Computed values

crystal & symmetry & case & theory & cell volume per atom [Å³/atom] & experiment \\
\hline
TiMo$_{5}$ & P4/mmm & -1% uniaxial deformation along [100] & EAM (force field) & 15.8 & - \\
Sr$_{3}$P$_{4}$ & Fdd2 & +1.5% uniaxial deformation along [001] & PET-OMAD-S (machine-learned potential) & 25.3 & unstrained Sr3P4 (Fdd2): volume = 25.90 Å³/atom (diffraction) \\
In2PAs & P-4m2 & at 4 GPa & RPBE & 27.1 & - \\
MoSb$_{2}$ & Pnnm & - & PET-OMat-S (machine-learned potential) & 24.5 & - \\
TaNbMoP$_{3}$ & Amm2 & - & GGA-PBEsol & 15.0 & - \\
TaPbSe$_{2}$ & P-6m2 & -3% uniaxial deformation along [11-20] & GGA-PBE & 24.5 & unstrained TaPbSe2 (P-6m2): volume = 23.96 Å³/atom (diffraction) \\
β-LiPb & Pm-3m & - & PET-MAD-S 1.6 (machine-learned potential) & 22.3 & volume = 21.84 Å³/atom (diffraction) \\
ilmenite NaSbO$_{3}$ & R-3 & - & GGA-PBE & 13.7 & volume = 12.92 Å³/atom (diffraction) \\
Si$_{2}$GeO$_{6}$ & C2 & +0.75% (001) biaxial strain & SevenNet-0 (machine-learned potential) & 13.9 & - \\
perovskite CsCdF3 & - & - & GGA-PBEsol & 17.7 & - \\
kesterite-type Cu$_{2}$ZnSnSe$_{4}$ & - & +0.75% (001) biaxial strain & PET-OMAD-S+D3(BJ) (machine-learned potential) & 22.0 & unstrained Cu2ZnSnSe4 (I-42m): volume = 22.93 Å³/atom (diffraction) \\
La2In3Sn2Pb & Pmmm & - & GGA-PBEsol & 27.5 & - \\